Al$_{2}$CoRh$_{3}$Ni$_{2}$ (Fmmm)
functional: PBEsol
magnetic moment: 0.3 μB per atom

Fe3Ge (Pm-3n)
functional: r²SCAN+rVV10
magnetic moment: 2.0 μB per atom
expt.: Fe3Ge (P63/mmc): net moment 1.64 μB/atom (give or take 0.09, at 5 K, by vibrating-sample magnetometry, on a polycrystal)

Cs$_{2}$NaFeCl$_{6}$ double perovskite (Fm$\bar{3}$m)
functional: LDA
magnetic moment: 0.5 μB per atom

MnSeF (P3m1), +1.5% shear, axes [11$\bar{2}$0] and [1$\bar{1}$00]
functional: LDA
magnetic moment: 1.3 μB per atom

Cr$_{3}$Si (Fm$\bar{3}$m), ε_[001] = -1.6%, uniaxial
functional: r²SCAN-L
remark: doubtful
magnetic moment: 0.5 μB per atom

L21 Co$_{2}$FeAl, -3.6% strain along [001], no Poisson relaxation
functional: r²SCAN
magnetic moment: 1.3 μB per atom
expt.: unstrained Co2FeAl (Fm-3m): saturation moment per atom 1.24 μB (bulk)

Ti$_{3}$Au$_{2}$In (P4/mmm)
functional: HSE06
magnetic moment: 0.5 μB per atom

RuCoGa$_{2}$ (P4/mmm), constrained to the RuPtGa$_{2}$ lattice
functional: PBEsol+SOC
magnetic moment: 0.1 μB per atom

MnCuGa (P6$_{3}$/mmc)
functional: PBEsol
magnetic moment: 0.9 μB per atom

VMoSe4 (P-6m2)
functional: HSE12s
magnetic moment: 0.2 μB per atom

CuPd$_{3}$Ni$_{4}$ (R$\bar{3}$m)
functional: r²SCAN+rVV10
magnetic moment: 0.5 μB per atom

Zr$_{6}$Cr$_{3}$CuIr$_{2}$ (Cmmm)
functional: r²SCAN
magnetic moment: 0.3 μB per atom

VSe$_{2}$ (P6$_{3}$mc)
functional: r²SCAN+D3(BJ)
magnetic moment: 0.4 μB per atom

MnGe (P2$_{1}$3)
functional: optB86b-vdW
magnetic moment: 1.0 μB per atom
expt.: saturation moment per atom 0.95 μB (B20, in a saturating field, 5 K, approximate; field-induced technical saturation above about 13 T, helimagnet, magnetization curves)

MnAl (Pm$\bar{3}$m), under biaxial strain of +0.8% in the (110) plane
functional: LDA
magnetic moment: 0.9 μB per atom

L10 CoPt, ε_[001] = -2%, uniaxial
functional: PBEsol
magnetic moment: 1.1 μB per atom
expt.: unstrained CoPt (P4/mmm): net moment 1.2 μB/atom

Ni3AgN (Pm-3m, No. 221), biaxial ε∥ = -3%, (001) plane
functional: PBEsol
magnetic moment: 0.0 μB per atom

Sc$_{3}$Co$_{6}$Cd$_{2}$In (C2/m)
functional: r²SCAN
magnetic moment: 0.4 μB per atom

Ba$_{3}$FeBi$_{2}$O$_{9}$ (P$\bar{3}$m1)
functional: r²SCAN
magnetic moment: 0.3 μB per atom

Ba$_{2}$CoZnO$_{2}$Se$_{2}$ (P3m1), constrained to the Sr$_{2}$CoZnO$_{2}$Se$_{2}$ lattice
functional: HSE06
magnetic moment: 0.4 μB per atom

fct FePt
functional: PBEsol+SOC
magnetic moment: 1.6 μB per atom
expt.: net moment 1.7 μB/atom

TiCoGe (P$\bar{6}$2m), ε_[11$\bar{2}$0] = -3.6%, uniaxial
functional: PBEsol+SOC
magnetic moment: 0.0 μB per atom

Ag$_{2}$CrO$_{2}$ (P$\bar{3}$m1)
functional: r²SCAN
magnetic moment: 0.6 μB per atom

TiCo$_{2}$Al$_{2}$ (I4/mmm)
functional: LDA
magnetic moment: 0.5 μB per atom